First-principles data

8H-ZnS (P63mc), -0.5% biaxial strain in the (10-10) plane by PBEsol+D3 → calculated band gap E_g 2.44 eV; vs experimental value: unstrained ZnS (8H, P63mc): band gap = 3.83 eV
Ni3Si (Pm-3m) by WC (remark: doubtful) → DOS within ~0.2 eV of E_F 0.461 states/eV per atom
Na2ZnGe (Cmcm) by PBE (remark: doubtful) → DOS within ~0.2 eV of E_F 0.082 states/eV per atom
ZrWS2 (Pmm2), under uniaxial strain of -3% in the [010] direction, other dimensions fixed by PBE (remark: doubtful) → E(ε) − E(0) 16.12 meV per atom
TaZrTiS6, sheet by PBE → DOS within ~0.2 eV of E_F 0.450 states/eV per atom
TiMoCN (R3m) by optB88-vdW (remark: doubtful: it includes the strain energy of another functional's geometry) → enthalpy of formation -1.01 eV per atom
Li2HfWO6 (C2), +0.8% uniaxial deformation along [001] by HSE06@PBE → calculated direct band gap 5.342 eV
mikasaite (Fe2S3O12), -2% (0001) biaxial strain by PBEsol → net magnetic moment μ 0.59 μB per atom
cubic CsPbBr3 (Pm-3m), +2% (111) biaxial strain by GW (G0W0 from PBE) → calculated band gap E_g 2.79 eV
CuMgAsBr, two-dimensional structure by PBE (remark: doubtful) → work function φ 5.23 eV
Au3In3N2Bi2 (P4mm) by PBEsol → volume 20.6 A^3/atom
W2CoNi (P4/mmm) by LAK (remark: not the ground state) → DOS within ~0.2 eV of E_F 0.746 states/eV per atom, spin polarization around the Fermi energy 13.06 %, largest local spin magnetic moment μ_spin 1.773 μ_B
Mo4S7Se (Pm), +0.75% uniaxial strain along [010] by HSE06@PBE → calculated direct band gap 1.812 eV
CoNiCu2 (Imm2), -1.5% uniaxial deformation along [001] by SevenNet-0 (machine-learned potential) → volume 11.2 A^3/atom
PtCoNi2Si8 (P4mm) by PBE → volume 13.9 A^3/atom
NiIBr, sheet, +4% biaxial strain in its plane by PBEsol+U (remark: doubtful) → ionization energy 5.81 eV
Cd2AsCl (P3m1), -3.6% biaxial strain in the (0001) plane by PBE → (0001) out-of-plane strain 3.678 %
LaFeO3 (Pm-3m), at the lattice parameters of LaAlO3 by r2SCAN → net magnetic moment μ 0.75 μB per atom; vs experimental value: unstrained LaFeO3 (orthorhombic perovskite, Pnma): saturation moment per atom = 0.0088 μB (single crystal, in a saturating field, weak ferromagnetic moment of canted antiferromagnet)
BiSbSeTe2 (Cm) by PBE+D3(BJ) → volume 30.0 A^3/atom
MnNiCl4, two-dimensional structure, at the lattice parameters of CdNiCl4 by HSE06 → ionization energy 7.75 eV
SnSi3C4 (P-43m), -1.2% uniaxial deformation along [111] by r2SCAN → volume 11.5 A^3/atom
Sr2N (R-3m) by r2SCAN → DOS within ~0.2 eV of E_F 0.291 states/eV per atom, Fermi-surface average of v_F 5.125 10⁵ m/s
cubic CsPbF3 (Pm-3m) by PBEsol → crystal density 5.950 g/cm^3, avg. NN distance r_NN 2.601 Å, lattice constant a 4.803 Å, ⟨d⟩ from the F site to its 2 NNs 2.402 Å; vs experimental value: density = 6 g/cm³, a = 4.8 Å
GeSi2C3 (P63mc) by GLLB-SC → m_e* 0.47 mₑ
Hg4SSe3 (Cm) by MACE-MPA-0 (machine-learned potential) → volume 30.1 A^3/atom
CuGaS2 (P63/mmc) by SevenNet-l3i5 (machine-learned potential) → bulk modulus B_0 66 GPa; vs experimental value: CuGaS2 (I-42d): bulk modulus = 96 GPa
θ-Al2O3 (C2/m), +1% biaxial strain in the (001) plane by PBE → volume 9.8 A^3/atom; vs experimental value: unstrained Al2O3 (C2/m): volume = 9.37 Å³/atom (diffraction)
VNi3Si8 (Cmmm) by RPBE → DOS within ~0.4 eV of E_F 0.451 states/eV per atom
TlAlPAs (R3m) by SCAN → m_e* 0.04 mₑ
CsInCl4 (P42/nmc), at 2 GPa by LAK → calculated band gap E_g 4.43 eV
RuCoAl2 (P4mm) by MACE-MPA-0 (machine-learned potential) → enthalpy of formation -0.63 eV per atom
ZrGeO4 (R-3m), +1.2% shear strain between [1-100] and [0001] by LDA → m_e* 0.85 mₑ